DFT-r2SCAN run on ZnTaVO6 [#8] (remark: doubtful) finished: cell length c = 6.507 Å, conventional unit-cell parameter β = 113.3 °
DFT-r2SCAN run on spinel GeCu2O4, Ir(Cu) center, 1/8 substitution (remark: doubtful) finished: cell length c = 10.56 Å
DFT-PBEsol run on NdOBr [P4/nmm] (remark: doubtful) finished: cell length c = 7.496 Å [measured: a = 4.01, c = 7.6 Å (PbFCl type)]
DFT-r2SCAN run on CuO [#87], Ag(Cu) center, 1/16 substitution finished: cell length c = 3.861 Å, mean distance between the dopant and its 4 nearest neighbours = 2.355 Å, volumetric strain based on volume per atom = 1.049 %
DFT-r2SCAN run on PdFeCl4 [I-4] finished: cell length c = 6.402 Å
DFT-r2SCAN run on RbNa2Ag3P2 [#12] finished: cell length c = 7.454 Å, mass density = 4.525 g/cm3, mean NN distance = 2.736 Å, average distance between Rb and its 18 nearest neighbours = 3.663 Å
DFT-PBEsol run on TlLaInCuCl6 [#146] (remark: doubtful) finished: cell length c = 18.16 Å
DFT-r2SCAN run on HfPtGe [#157] finished: cell length c = 3.889 Å
DFT-PBEsol run on Cu4I3Cl [P-42m], S substituting for I (site 1 of 2), under -1% of biaxial strain in the (001) plane (on the ordered crystal's own axes), 8.33% S (remark: doubtful) finished: cell length c = 5.757 Å
DFT-r2SCAN run on Zn12In [#139], Ga(Zn) center (site 3 of 3), 4.17% Ga substitution (remark: doubtful: the cells may differ in a second way, such as a distortion that only some of them made, so their differences needn't come from the stated change) finished: cell length c = 5.213 Å, mean distance between the dopant and its 10 nearest neighbours = 2.807 Å
DFT-r2SCAN run on Fe3Co3Ni2 [#166], Pt(Ni) center, 25% Pt substitution (remark: doubtful: two programs disagree under PBEsol) finished: cell length c = 48.51 Å
DFT-r2SCAN run on Hg7Se2Te5 [#8], Sb(Se) center (site 1 of 2), 1/6 substitution (remark: doubtful) finished: cell length c = 26.27 Å
DFT-r2SCAN run on rhombohedral KNbO3, S(O) center, 1/21 substitution finished: cell length c = 7.097 Å, mean distance between the dopant and its 2 nearest neighbours = 2.407 Å, volumetric strain based on volume per atom = 4.810 %
DFT-r2SCAN run on chalcopyrite CuBS2, Re(Cu) center, 25% Re substitution finished: cell length c = 8.854 Å, mean distance between the dopant and its 4 nearest neighbours = 2.277 Å, volumetric strain based on volume per atom = 0.403 %
DFT-r2SCAN run on 3R delafossite YCuO2, Ti(Y) center, 1/7 substitution (remark: doubtful) finished: cell length c = 17.01 Å
DFT-r2SCAN run on MoN [#194], Cl(N) center, 25% Cl substitution (remark: doubtful) finished: cell length c = 13.21 Å, volumetric strain based on volume per atom = 18.36 %
rev-vdW-DF2 run on Ga2TeSe [P-6m2] (remark: doubtful) finished: cell length c = 16.37 Å
DFT-r2SCAN run on LiIrF6 [#148] finished: cell length c = 13.61 Å [measured: a = 5.061, c = 13.626 Å (299 K, synchrotron powder XRD)]
rev-vdW-DF2 run on 1T-PtS2 (remark: doubtful: the k-mesh, or the interpolation on it, may be too coarse) finished: cell length c = 5.007 Å [measured: a = 3.544, c = 5.029 Å (CdI2 type)]
DFT-HSE06 run on Ruddlesden-Popper Ba2ZrO4 [I4/mmm], S substituting for O (next to 2 Zr), 1 in 20 finished: cell length c = 13.40 Å, mean distance between the dopant and its 2 nearest neighbours = 2.478 Å, volumetric strain based on volume per atom = 4.265 %
DFT-r2SCAN run on Sb4Te3 [#166], Zr(Sb) center (6-fold site), 1/16 substitution (remark: doubtful) finished: cell length c = 43.94 Å
DFT-r2SCAN run on V3S4 [#176], Sn(V) center, 1/12 substitution finished: cell length c = 3.313 Å, mean distance between the dopant and its 8 nearest neighbours = 2.750 Å, volumetric strain based on volume per atom = 6.334 %
r2SCAN+D3(BJ) run on CdI2 [#164] (remark: doubtful: two programs disagree under rev-vdW-DF2) finished: cell length c = 27.62 Å
DFT-r2SCAN run on Mg5Zn2In [Fmmm], Au substituting for In, 1 in 4 finished: cell length c = 12.98 Å, mean distance between the dopant and its 10 nearest neighbours = 2.914 Å, volumetric strain based on volume per atom = -1.712 %